Simulation summary

1. Gd₃OSc (Pm-3m), biaxial ε_∥ = +1.2%, (001) plane: HISS (remark: not the ground state) average volume per atom 25.0 Å³/atom
2. SSe₂Sn₄Te (P2/m): SevenNet-0 (machine-learned potential) (remark: without LO-TO splitting) ω_max(Γ) 172 cm⁻¹
3. Rb2KTeH (P4/mmm), +1% uniaxial strain along [100]: SG4 (remark: without LO-TO splitting) ω_max(Γ) 681 cm⁻¹
4. perovskite KO₃Ta: r²SCAN50 calculated E_g^dir 7.394 eV [measured: smallest direct gap = 4.35 eV (single crystal, spectroscopic ellipsometry)]